## chalcopyrite MgGeAs2
HSE06@PBE results
calculated band gap: 1.41 eV

## CuI [P4/nmm], uniaxial [110] strain of +2%, laterally clamped
LDA (VWN) results
calculated band gap: 1.30 eV
expt.: unstrained CuI (F-43m): band gap 2.95 eV